Calculated properties

formula; symmetry; method; lattice constant a [Å]; lattice constant c [Å]; experiment
hexagonal Al3Ni2Ce; P6/mmm; r2SCANh; 5.316; 4.011; a = 5.329, c = 4.052 Å (polycrystal, powder X-ray diffraction)